DFT results

PdNi3 in Cmmm was studied in MACE-MPA-0 (machine-learned potential), where its mean atomic volume equals 12.2 A^3/atom.
AlGaN<sub>2</sub> in P3m1 ((0001) in-plane biaxial strain of +1.5%) was studied in CHGNet 0.3.0 (machine-learned potential), where its mean atomic volume equals 11.3 A^3/atom.
Within PBE+D3(BJ), Cd4SnSiO8 in F-43m is found to have a mean atomic volume of 13.0 A^3/atom.
In<sub>6</sub>AsSb<sub>5</sub> in P-4m2 was studied in PBE, where its mean atomic volume equals 35.3 A^3/atom.
MoTaS<sub>4</sub> in P-6m2 was studied in LDA, where its mean atomic volume equals 17.6 A^3/atom.
Within r2SCAN, NbTa5IrPt in Pmm2 (+2% biaxial strain in the (100) plane) is found to have a mean atomic volume of 17.6 A^3/atom.
Mn<sub>3</sub>ZrSr<sub>4</sub>O<sub>12</sub> in Cmmm was studied in PBE+U, where its mean atomic volume equals 12.5 A^3/atom.
Within PBEsol, Mg<sub>2</sub>CaLi in P4/mmm is found to have a mean atomic volume of 25.2 A^3/atom.
PtTiSi<sub>2</sub> in Pmn2<sub>1</sub> ((100) in-plane biaxial strain of -1%) was studied in PET-MAD-S 1.6 (machine-learned potential), where its mean atomic volume equals 14.2 A^3/atom.
VSi in Cmmm was studied in PET-OMAD-S (machine-learned potential), where its mean atomic volume equals 12.6 A^3/atom.
HfWTe<sub>4</sub> in P3m1 (at 2 GPa) was studied in rev-vdW-DF2, where its mean atomic volume equals 26.4 A^3/atom.
Within SevenNet-l3i5 (machine-learned potential), AlCu<sub>2</sub>Ir in Cmmm is found to have a mean atomic volume of 13.4 A^3/atom.
Zr<sub>2</sub>WHfS<sub>8</sub> in C2/m was studied in GFN1-xTB (tight binding), where its mean atomic volume equals 22.8 A^3/atom.
Within PBE+D3(BJ), TiMoTe2Se2 in P-6m2 is found to have a mean atomic volume of 22.4 A^3/atom.
Measurements on VN (Fm-3m) find a volume of 8.79 Å³/atom (diffraction). VN in P6<sub>3</sub>/mmc was studied in PET-OMAD-S (machine-learned potential), where its mean atomic volume equals 8.4 A^3/atom.
Au<sub>6</sub>CTe in P-6m2 was studied in LDA, where its mean atomic volume equals 18.0 A^3/atom.
Within PBE, AlMgNi<sub>6</sub>C<sub>2</sub> in P4/mmm is found to have a mean atomic volume of 10.9 A^3/atom.
Zn<sub>5</sub>MgS<sub>3</sub>Se<sub>3</sub> in Pm was studied in PBEsol, where its mean atomic volume equals 21.3 A^3/atom.
Within SevenNet-l3i5 (machine-learned potential), PtPdNi2Ge4 in Pm (-1% biaxial strain in the (001) plane) is found to have a mean atomic volume of 15.1 A^3/atom.
Within MACE-MPA-0 (machine-learned potential), SnSiO<sub>4</sub> in I4<sub>1</sub>md is found to have a mean atomic volume of 10.3 A^3/atom.
ZnCdCaS<sub>3</sub> in P3m1 ((0001) in-plane biaxial strain of +2%) was studied in vdW-DF-C09, where its mean atomic volume equals 25.4 A^3/atom.
Experimentally, unstrained SnFeCu2S4 (P-42m) has a volume of 19.84 Å³/atom (diffraction). SnFeCu<sub>2</sub>S<sub>4</sub> in Fmm2 (+1% strain applied along the [100] axis) was studied in MACE-MPA-0 (machine-learned potential), where its mean atomic volume equals 20.2 A^3/atom.
When Si (Fd-3m) at ambient pressure is measured, the volume is 20.02 Å³/atom (298 K, diffraction). Si-XII (at 2.5 GPa) was studied in Tersoff (force field) (remark: doubtful: it relaxed to a cell whose proportions differ from the given one's by over 8%), where its mean atomic volume equals 17.7 A^3/atom.
In the lab, ZnS (4-layer polytype, P63mc) shows a volume of 19.81 Å³/atom (diffraction). 6H-ZnS in P6<sub>3</sub>mc was studied in PBE, where its mean atomic volume equals 20.2 A^3/atom.
Within revPBE, TlNaCl2 in P4/mmm is found to have a mean atomic volume of 27.4 A^3/atom.
ZrSiC2 in P63mc (+1.2% biaxial strain in the (0001) plane) was studied in PET-OMAD-S+D3(BJ) (machine-learned potential), where its mean atomic volume equals 13.2 A^3/atom.
Hg2SeTe in R3m was studied in PBE+D3, where its mean atomic volume equals 32.3 A^3/atom.
CeNi$_2$Ge$_2$ in I4/mmm was studied in PBEsol, where its mean atomic volume equals 16.1 A^3/atom.
Within PBE, CoRhMoNb in Pmmm (at 7.5 GPa) is found to have a mean atomic volume of 14.0 A^3/atom.
When unstrained FeBiO3 (R3c) is measured, the volume is 12.40 Å³/atom (10 K, diffraction). rhombohedral FeBiO<sub>3</sub> (+1.6% strain applied along the [0001] axis) was studied in PBE (remark: not the ground state), where its mean atomic volume equals 12.6 A^3/atom.
Within RPBE, SnZnTe2 in R-3m (at 1 GPa) is found to have a mean atomic volume of 28.5 A^3/atom.
Within MACE-MPA-0 (machine-learned potential), Nb<sub>4</sub>TaP<sub>5</sub> in C2/m is found to have a mean atomic volume of 16.1 A^3/atom.